Calculated properties

Q: What does revPBE give for ScB5N6 (space group Amm2) (on the lattice of AlB5N6) (remark: doubtful)?
A: The mean electron effective mass is 0.68 m_e.

Q: What does DFT-PBEsol give for YNbCS (space group R3m) (at 3 GPa)?
A: The volume is 15.1 Å³/atom.

Q: What does PET-OMat-S (machine-learned potential) give for tetragonal HfZrO4 (space group P-4m2) (at 12 GPa)?
A: The lowest optical phonon at the zone centre (negative if imaginary) is 126.6 cm⁻¹.

Task: estimate the DFT-PBEsol result for Sr2HfTiO6 (space group P4/m) (-1% uniaxial strain along [001]).
Answer: mean transverse strain 0.291 %

Task: estimate the PW91 result for CsCl-type NiAl (-2% uniaxial strain parallel to [111]).
Answer: density of states within about 0.2 eV of the Fermi level 0.416 states/eV per atom, mean Fermi velocity 7.049 10⁵ m/s, energy relative to the unstrained cell 4.614 meV/atom and uniaxial stress, positive in tension -6.193 GPa

Q: What does DFT (LDA) give for monoclinic Ga4S3Te3 (space group C2/m)?
A: The density of states within about 0.2 eV of the Fermi level is 0.280 states/eV per atom.

Task: estimate the rigid-ion Morse (force field) result for tetragonal Ba2ZrTiO6 (space group P4mm) (biaxially strained by -2% in the (110) plane) (remark: doubtful).
Answer: volume 13.5 Å³/atom

Task: estimate the DFT-PBEsol result for orthorhombic TaMoRu2Co2 (space group Imm2).
Answer: calculated band gap 0.00 eV

Q: What does DFT-PBE give for tetragonal HfTi2N3 (space group I4/mmm)?
A: The lattice constant a is 3.094 Å, the lattice constant c is 13.15 Å, the density is 8.343 g/cm³ and the mean distance to the nearest neighbour is 2.110 Å.

Task: estimate the PET-OMat-S (machine-learned potential) result for OsRu3As8 (space group C2/m).
Answer: bulk modulus 156 GPa

Q: What does PET-OMat-S (machine-learned potential) give for trigonal Ba2LaFe3O9 (space group P-3m1) (+1% uniaxial strain parallel to [11-20])?
A: The volume is 12.7 Å³/atom.

Q: What does SCAN give for delta-Ni2Al3?
A: The volume is 13.4 Å³/atom.

Q: What does DFT-PBEsol give for hexagonal LiRuP (space group P-62m)?
A: The volume is 12.4 Å³/atom.

Task: estimate the DFT-PBE result for tetragonal Ca3Hg2 (space group P4/mbm) (biaxially strained by +1.5% in the (110) plane).
Answer: lattice constant a 8.550 Å, lattice constant c 4.294 Å, density 5.519 g/cm³, mean distance to the nearest neighbour 3.259 Å, shortest distance from Hg to its first shell of neighbours 3.227 Å and longest distance from Hg to its first shell of neighbours 3.424 Å
As measured, unstrained Ca3Hg2 (U3Si2 type, P4/mbm) has a = 8.476, c = 4.197 Å.

Q: What does GFN1-xTB (tight binding) give for wurtzite BAs (space group P63mc)?
A: The volume is 13.1 Å³/atom.
Measurements on BAs (F-43m) find a volume of 13.63 Å³/atom (diffraction).

Q: What does DFT-PBEsol give for WC-type NbN (space group P-6m2)?
A: The lowest optical phonon at the zone centre (negative if imaginary) is 526.6 cm⁻¹.

Task: estimate the DFT-r2SCAN result for cubic NaScHfTiO6 (space group F-43m).
Answer: volume 12.1 Å³/atom

Task: estimate the DFT-r2SCAN result for monoclinic SiGe5N8 (space group Pm) (biaxially strained by -0.75% in the (010) plane).
Answer: mean electron effective mass 0.30 m_e

Q: What does DFT-PBEsol give for a sheet of ScSbSe2Te?
A: The lowest optical phonon at the zone centre (negative if imaginary) is 53.77 cm⁻¹.

Q: What does PET-MAD-S 1.6 (machine-learned potential) give for orthorhombic CuTi (space group Cmcm) (remark: doubtful: it relaxed to a cell whose proportions differ from the given one's by over 8%)?
A: The volume is 14.2 Å³/atom.
When CuTi (P4/mmm) is measured, the volume is 14.08 Å³/atom (diffraction).

Task: estimate the HSE06@PBE result for a two-dimensional crystal of MoSe2 (same cell size and shape as MoS2).
Answer: calculated band gap 1.82 eV

Q: What does DFT-PBE give for orthorhombic CsFeS2 (space group Immm) (ε = +1.5% along [010], all other strain components zero) (remark: doubtful: it relaxed to a cell whose proportions differ from the given one's by over 8%)?
A: The hole mass (harmonic mean over directions) is 1.882 m_e, the largest spin moment on one atom is 2.698 μB, the energy relative to the unstrained cell is 0.652 meV/atom and the uniaxial stress, positive in tension is 0.448 GPa.

Q: What does DFT-PBEsol give for monoclinic WMo3 (space group P2/m)?
A: The volume is 15.4 Å³/atom.

Task: estimate the DFT-PBEsol result for trigonal InGaAlP3 (space group P3m1).
Answer: calculated smallest direct gap 1.078 eV

Q: What does DFT (LDA) give for gamma-GeTe (space group Pnma) (+2.25% shear strain between [001] and [010]) (remark: doubtful)?
A: The calculated band gap is 0.50 eV.
Experiment gives unstrained GeTe (R3m) an optical gap of 0.5 eV.

Q: What does DFT-r2SCAN give for matlockite (PbFCl) (space group P4/nmm)?
A: The volume is 20.4 Å³/atom.
Experiment gives PbFCl (P4/nmm) a volume of 20.31 Å³/atom (diffraction).

Task: estimate the PBE+D3(BJ) result for monoclinic As4O3S3 (space group C2).
Answer: volume 20.1 Å³/atom

Task: estimate the DFT-PBE result for ScBiO3 (space group R32).
Answer: calculated smallest direct gap 2.320 eV

Q: What does DFT-r2SCAN give for orthorhombic AlTaO4 (space group Cmc21) (at 5 GPa) (remark: doubtful)?
A: The mean electron effective mass is 2.09 m_e.

Q: What does DFT-r2SCAN give for sulvanite-type Cu3TaSe4 (+2.4% uniaxial strain parallel to [111])?
A: The lattice constant a is 5.689 Å, the density is 6.203 g/cm³, the mean distance to the nearest neighbour is 2.443 Å, the shortest distance from Se to its first shell of neighbours is 2.442 Å, the longest distance from Se to its first shell of neighbours is 2.471 Å and the mean transverse strain is -0.614 %.
Experiment gives unstrained Cu3TaSe4 (P-43m) a = 5.661 Å (single crystal, 298 K, single-crystal X-ray diffraction).

Task: estimate the DFT-PBE result for HfGeO4 (space group P-4m2) (on the lattice of HfSnO4).
Answer: calculated band gap 0.30 eV

Task: estimate the DFT-PBE result for hexagonal W2AlN (space group P63/mmc).
Answer: lowest optical phonon at the zone centre (negative if imaginary) 16.47 cm⁻¹